Mn$_{2}$Al (space group I4/mmm) was studied in r2SCAN meta-GGA, where its largest atomic magnetic moment equals 3.12 μ_B, its saturation magnetic polarisation J$_{s}$ equals 0.00 T, its magnitude of the spin polarisation of the Fermi-level density of states equals 0.00 % and its energy of the lowest non-ferromagnetic order relative to the ferromagnetic state equals -41.1 meV per magnetic atom.

the (0001) CrOs$_{3}$ surface (space group P6$_{3}$/mmc) was studied in r2SCAN meta-GGA, where its vacuum work function equals 5.03 eV.

Within PBEsol+DMFT at 600 K, paramagnetic, Rb$_{2}$Mn$_{3}$S$_{4}$ (space group Ibam) (double counting: following, bands: pbesol, kelvin: 600) is found to have a charge gap of the paramagnetic DMFT solution of 2.84 eV, a largest long-time local moment (z component, paramagnetic DMFT) of 4.73 μ_B and a largest instantaneous local magnetic moment along one axis from DMFT of 4.76 μ_B.

ZrMn$_{4}$Ni$_{15}$ (space group P4/mmm) was studied in r2SCAN meta-GGA, where its bulk modulus equals 189 GPa.

Within HSE06 hybrid DFT, Ga$_{2}$GeO$_{5}$ (space group Pnnm) is found to have a V/N of 12.3 Å^3/atom.

Sr$_{3}$Al$_{2}$As$_{4}$ (space group C2/c) was studied in r²SCAN+rVV10, where its E$_{form}$ equals -1.17 eV atom⁻¹.

Within the RPA on a reaction (on r²SCAN's orbitals), CaZr2Ir2 (space group I4/mmm) is found to have a −ΔE$_{RPA}$ for H$_{2}$ uptake of 2.31 eV per molecule.

Within r²SCAN+DMFT at 600 K with a fixed double counting, FeSi$_{2}$ (space group Fm$\bar{3}$m) (double counting: fixed, kelvin: 600) is found to have a magnetic-ion PDOS normalized to the total DOS at the poorer DMFT gap edge (0 when the gap is absent or determined by a wide band) of 0.00 %.

ScAlO$_{3}$ perovskite was studied in r²SCAN's harmonic phonons, and in part a learned potential's expansion of a structure that it relaxed and DFT didn't, where its band-gap ZPR with r2SCAN phonons equals -682 meV, its ΔE$_{g}$(300 K) vs. the clamped-nuclei gap (r²SCAN phonons) equals -764 meV and its temperature derivative of the energy gap at T ≈ 300 K, with r²SCAN phonons equals -0.594 meV/K.

Within r²SCAN+rVV10, Rb$_{2}$Na$_{4}$Ni$_{2}$O$_{5}$ (space group Pnnm) is found to have a magnetic moment per atom of 0.00 μB/atom.

Measurements on MnFeAs (P-62m) find a volume of 13.38 Å³/atom (diffraction). Within r2SCAN meta-GGA, MnFeAs (space group P$\bar{6}$2m) is found to have a V/N of 14.2 Å^3/atom.

Within GGA-PBEsol, LaMoO$_{4}$ (space group C2/c) (compare: mixture) is found to have a PBEsol equilibrium volume of 13.35 Å^3/atom, an E$_{f}$ (PBEsol) of -2.681 eV atom⁻¹ and a maximum atomic moment m$_{max}$ at the PBEsol level of 0.35 μ_B.

Hf$_{3}$SiO$_{8}$ (space group I$\bar{4}$2m) was studied in r2SCAN meta-GGA, where its E$_{form}$ equals -3.57 eV atom⁻¹.

Within r²SCAN+rVV10, LuAs3O9 (space group Cc) is found to have a density of 4.56 g/cc, a ΔE vs. competing phases of 72 meV per atom and a cohesive energy (E$_{coh}$) of 4.82 eV atom⁻¹.

Within PBEsol+DMFT at 600 K with a fixed double counting, paramagnetic, Hf$_{5}$TaC$_{6}$ (space group C2/m) is found to have a charge gap of the paramagnetic DMFT solution of 0.0 eV, a DMFT mass enhancement of 1.01, a DMFT Sommerfeld coefficient per mole of formula units of 5.0 mJ/(mol K²), a largest instantaneous local magnetic moment along one axis from DMFT of 1.60 μ_B and a largest long-time local moment (z component, paramagnetic DMFT) of 0.03 μ_B.

RhZn5 (space group Immm) was studied in r2SCAN meta-GGA, where its density equals 8.77 g/cc, its ΔE vs. competing phases equals 30 meV per atom, its cohesive energy (E$_{coh}$) equals 2.39 eV atom⁻¹ and its total density of states (TDOS) at E$_{F}$ equals 0.20 per eV per atom.

Within r2SCAN meta-GGA, the (1 1 1) Sc$_{4}$TiNi$_{5}$ surface (space group P4/mmm) (nonmagnetic calculation) is found to have a surface energy per unit area of 1.56 J m-2.

BaSr2(AsO4)2 (space group R-3m) was studied in r2SCAN meta-GGA, where its magnetic moment per atom equals 0.00 μB/atom.

BeCdSi$_{2}$As$_{4}$ (space group I$\bar{4}$) was studied in r2SCAN meta-GGA, where its magnetic moment per atom equals 0.00 μB/atom.

Within r2SCAN meta-GGA, the (1 0 1) Ag$_{2}$B$_{2}$Te$_{3}$S surface (space group C2) (remark: perhaps lowered by a distortion) is found to have a surface energy per unit area of 0.22 J m-2.

The (112) surface of Zr2Zn (space group I4/mmm) was studied in r2SCAN meta-GGA, where its surface energy per unit area equals 1.81 J m-2.

Al$_{3}$CrO$_{6}$ (space group R3) was studied in HSE06 hybrid DFT, where its calculated minimum direct band gap equals 5.50 eV.

Within r²SCAN+rVV10, DyMgSn (space group I4/mmm) (remark: 4f moments left out) is found to have a magnetic moment per atom of 0.00 μB/atom.

Within r²SCAN+U, Rb$_{2}$MnF$_{5}$ (space group P4/mmm) is found to have an E$_{form}$ of -3.00 eV atom⁻¹.

Within r²SCAN+rVV10, CdZnTe$_{2}$ (space group P$\bar{4}$m2) is found to have a V/N of 31.2 Å^3/atom.

Ca$_{3}$Mo$_{2}$O$_{7}$ (space group Cc) was studied in r²SCAN+U+rVV10, where its largest atomic magnetic moment equals 1.04 μ_B, its saturation magnetic polarisation J$_{s}$ equals 0.00 T and its energy of the lowest non-ferromagnetic order relative to the ferromagnetic state equals -41 meV per magnetic atom.

Within r²SCAN+U, Fe3B7O13I (space group R3c) is found to have a shear elastic modulus of 89 GPa and a modulus of elasticity of 223 GPa.

Cs2Mg2Te3 (space group C2/m) was studied in HSE06 hybrid DFT, where its calculated minimum direct band gap equals 2.59 eV.

CaZrN$_{2}$ (space group R$\bar{3}$m) (partner: Al(111)) was studied in a learned potential, on a structure that it relaxed and DFT didn't, where its ML force field W$_{adh}$ for the interface with Al(111) (MLFF-optimised structure, not re-optimised by DFT) equals 1.28 J m-2.

beta-FeMoO4 (space group C2/m) was studied in r²SCAN+U, where its energy lowering from the trial's own spin structure to the most stable one found, whether collinear or non-collinear equals 0.0 meV per magnetic atom, its frozen-geometry noncollinear (NCL) energy gain equals 0.0 meV per magnetic atom, its noncollinear (NCL) energy gain ΔE vs. the lowest collinear (CL) state equals 0.0 meV per magnetic atom, its noncoplanar stabilization energy relative to the most stable coplanar or collinear spin configuration equals 0.0 meV per magnetic atom, its E$_{FM}$ − E$_{min}$ (minimum over collinear and non-collinear orders) equals 1.4 meV per magnetic atom and its magnetization allowing for noncollinear spins equals 0.00 T.

CoIr (space group P$\bar{6}$m2) was studied in r2SCAN meta-GGA, where its E$_{form}$ equals 0.01 eV atom⁻¹.

EuNi$_{2}$Ga$_{3}$ (space group Cmcm) was studied in r2SCAN meta-GGA, where its magnetic moment per atom equals 0.00 μB/atom.